strained cells' stresses (r2SCAN) gives thallium bismuth sulfide (TlBiS<sub>2</sub>) (R-3m) a longitudinal modulus, as AMSET was given it of 77 GPa.
r2SCAN+rVV10 gives the (001) surface of Li2(OH)I (Pnma) a surface energy of 0.31 J/m².
r²SCAN gives InNbHfC (10-10) (P-3m1) a surface energy of 1.86 J/m².
HSE predicts that Cs<sub>2</sub>SiH<sub>6</sub> (Fm-3m) has a theoretical least direct gap of 3.79 eV, a density of 3.21 g/cm³ and an energy above competing phases of -96 meV/atom.
r²SCAN predicts that MgAg<sub>2</sub>SiTeSe<sub>3</sub> (Cm) has a lattice thermal conductivity along a at 300 K by the Boltzmann equation in r2SCAN of 0.75 W/(m K), a lattice thermal conductivity along b at 300 K by the Boltzmann equation in r2SCAN of 0.89 W/(m K), a lattice thermal conductivity along c at 300 K by the Boltzmann equation in r2SCAN of 0.63 W/(m K), a free path beyond which half of the heat is carried at 300 K by the Boltzmann equation in r2SCAN of 8.4 nm, a mean lattice thermal conductivity with one isotope of each element at 300 K by the Boltzmann equation in r2SCAN of 0.76 W/(m K) and a share of the heat-carrying phonons' scattering that is by four-phonon collisions in r2SCAN at 300 K of 25.6 %.
r²SCAN gives Sn<sub>7</sub>Mn<sub>5</sub> (101) (I4mm) a surface energy of 0.71 J/m².
r²SCAN predicts that LuPdSn (P-62m) has a net moment of 0.00 μB per atom.
r²SCAN predicts that hexagonal perovskite MgBa<sub>3</sub>Sb<sub>2</sub>O<sub>9</sub> has a volume of 14.3 Å³ per atom. In the lab, it shows a volume of 14.21 Å³/atom (diffraction).